compound  space group  case  functional  remark  ω_max(Γ) [cm-1]  observed
SrMgSn3  I-4m2  -  HSE12  without LO-TO splitting  191  -
K4SiGeP4  I222  under uniaxial strain of +1% in the [001] direction  r²SCAN  without LO-TO splitting  446  -
Li2GeTe3  Imm2  -  r²SCAN  without LO-TO splitting  332  -
AgPbSeI  R3m  -  PET-MAD-S 1.6 (machine-learned potential)  without LO-TO splitting  127  -
BaSrPCl  R3m  -  r²SCAN  without LO-TO splitting  236  -
CaCo2SiGa  I4mm  -  HISS  without LO-TO splitting  439  -
chalcopyrite silver thiogallate  -  under uniaxial strain of -0.75% in the [001] direction  N12  without LO-TO splitting  359  unstrained AgGaS2 (I-42d): highest zone-centre phonon = 368.3 cm⁻¹ (E(TO) mode)
BSi2As  I-42d  biaxially strained by -0.75% in the (001) plane  PET-MAD-S 1.6+D3(BJ) (machine-learned potential)  without LO-TO splitting  756  -